Calculations on MoZrCN in P3̄m1 (ε_biax = -3% in the (0001) plane) with DFT (PBEsol) yield a strain normal to the (0001) plane of 2.322 %.

Calculations on Al₃GaN₄ in P3m1 (under uniaxial strain of +1.6% in the [0001] direction) with DFT (PBEsol) yield an energy relative to the unstrained cell of 2.794 meV/atom and a uniaxial stress, positive in tension of 5.376 GPa.

Calculations on rock-salt rubidium fluoride in Fm3̄m with PET-MAD-S 1.6 (machine-learned potential) yield a volume of 22.2 Å³/atom. In experiments on RbF (Fm-3m), the volume is 22.43 Å³/atom (diffraction).

Calculations on KMgScN2 in P-4m2 (at 3 GPa) with DFT (PBEsol) yield a mean electron mass of 0.41 m_e.

With DFT (PBEsol), we obtain for Sc2BiFeO6 in R3 a lattice constant a of 5.428 Å, a lattice constant c of 14.22 Å, a density of 6.190 g/cm³, a mean distance to the nearest neighbour of 2.043 Å, a shortest distance from Bi to its first shell of neighbours of 2.352 Å and a longest distance from Bi to its first shell of neighbours of 2.369 Å.

With DFT (PBEsol), we obtain for a freestanding sheet of Sn₂ZrS₆ (+1% equibiaxial in-plane strain) an electron affinity of 5.83 eV.

Calculations on InLuN₂ in P3m1 with DFT-LDA (remark: doubtful) yield a static permittivity of 11.9.

With r2SCAN meta-GGA, we obtain for Mn₅V₅Si₆ in P31m (remark: not the ground state; doubtful) a net moment of 0.75 μB/atom.

Calculations on ZnMgSe₂ in Pmc2₁ with DFT-LDA yield a volume of 24.0 Å³/atom.

With PET-OMAD-S (machine-learned potential), we obtain for rock-salt LaSb in Fm-3m an elastic constant C11 of 127.1 GPa, an elastic constant C12 of 24.67 GPa and an elastic constant C44 of -2.45 GPa.

With DFT-LDA, we obtain for Ni3PtSi4 in Pm a density of states within about 0.2 eV of the Fermi level of 0.306 states/eV per atom.

With DFT (PBEsol), we obtain for CuZnSSe in P3m1 a density of states within about 0.2 eV of the Fermi level of 0.480 states/eV per atom and a mean Fermi velocity of 3.905 10⁵ m/s.

Calculations on Ga₂SbPAs₂ in I4̄m2 (fixed Ga₂AlPAs₂ cell) with r2SCAN meta-GGA yield a density of states within about 0.2 eV of the Fermi level of 0.422 states/eV per atom.

With WC, we obtain for Bi₂LiNaO₆ in R3 a volume of 13.7 Å³/atom.

With PBE+U, we obtain for KNiVO4 in R-3 a net moment of 0.00 μB/atom.

Calculations on In₃Ag₂Au in Amm2 (under uniaxial strain of -2% in the [100] direction) with SevenNet-0 (machine-learned potential) (remark: doubtful: it relaxed to a cell whose proportions differ from the given one's by over 8%) yield an energy relative to the unstrained cell of 1.147 meV/atom and a uniaxial stress, positive in tension of -0.824 GPa.

With SevenNet-l3i5 (machine-learned potential), we obtain for Ge₂ZnO₃ in C2/m (remark: doubtful: it relaxed to a cell whose proportions differ from the given one's by over 8%) a lowest optical phonon at the zone centre (negative if imaginary) of -126.3 cm⁻¹.

Calculations on WVN₂ in Pmm2 with PET-OMat-S (machine-learned potential) yield a shear modulus (Hill average) of 202.0 GPa, a Young's modulus (Hill average) of 509.4 GPa, a Poisson's ratio (Hill average) of 0.261, a longitudinal speed of sound in a polycrystal of 7.387 km/s, a transverse speed of sound in a polycrystal of 4.202 km/s and an elastic Debye temperature of 655.8 K.

Calculations on HgCd₄S₅ in I4̄ with MACE-MPA-0 (machine-learned potential) (remark: without LO-TO splitting) yield a top optical phonon of 261 cm-1.

Calculations on GeS in F-43m with optB88-vdW yield a volume of 28.8 Å³/atom. In the lab, GeS (Pnma) shows a volume of 20.54 Å³/atom (diffraction).

Calculations on Hg2ZnTe3 in C2 (+2% biaxial strain in the (001) plane) with GW (G0W0 from PBE) yield a theoretical smallest direct gap of 1.357 eV.

With HSE03, we obtain for RuBiO₃ in R3c (P = 5 GPa) a theoretical band gap of 0.00 eV.

With DFT (PBE), we obtain for SnTiBa₂O₆ in P4/mmm (ε_biax = +1% in the (001) plane) a lattice constant a of 4.160 Å, a lattice constant c of 8.143 Å, a density of 6.329 g/cm³, a mean distance to the nearest neighbour of 2.200 Å, a shortest distance from Ti to its first shell of neighbours of 1.956 Å and a longest distance from Ti to its first shell of neighbours of 2.080 Å.

Calculations on RbNiCl3 in P63/mmc (-1% biaxial strain in the (0001) plane) with DFT (PBEsol) yield a lattice constant a of 6.807 Å, a lattice constant c of 5.831 Å, a density of 3.556 g/cm³, a mean distance to the nearest neighbour of 2.572 Å, a shortest distance from Ni to its first shell of neighbours of 2.364 Å and a longest distance from Ni to its first shell of neighbours of 2.364 Å. As measured, unstrained RbNiCl3 (P63/mmc) has a = 6.95, c = 5.9 Å (298 K).

Calculations on InB2P3 in P-6m2 with optB86b-vdW (remark: doubtful: it includes the strain energy of another functional's geometry) yield an energy of formation of 0.23 eV/atom.

Calculations on Sb₂Te₃ (antimony telluride) in R3̄m (under uniaxial strain of +1.5% in the [112̄0] direction) with PBE+D3(BJ) (remark: doubtful) yield a lattice constant c of 29.64 Å. Measurements on unstrained Sb2Te3 (tellurantimony, tellurobismuthite type, R-3m) find a = 4.25, c = 30.4 Å.

With PET-MAD-S 1.6 (machine-learned potential), we obtain for Nb₂TaC₃ in R32 (under uniaxial strain of -1.5% in the [0001] direction) a volume of 11.5 Å³/atom.

Calculations on Fe₂SSe in C222 with PET-OMat-S (machine-learned potential) yield a volume of 17.9 Å³/atom.

With AM05, we obtain for antiperovskite Ca3PbO in Pm-3m a volume of 22.4 Å³/atom. In experiments on Ca3PbO (Pm-3m), the volume is 22.77 Å³/atom (diffraction).

With rev-vdW-DF2, we obtain for InBN2 in Cm an energy of formation of -0.13 eV/atom.

Calculations on Sn₃In₃Au₂Ni₂ in P3m1 (ε_biax = +0.8% in the (101̄0) plane) with DFT (PBE) yield a density of states within about 0.2 eV of the Fermi level of 0.334 states/eV per atom.

Calculations on WTiN₂ in P6̄m2 (P = 4 GPa) with PET-OMAD-S (machine-learned potential) yield a lowest optical phonon at the zone centre (negative if imaginary) of 198.1 cm⁻¹.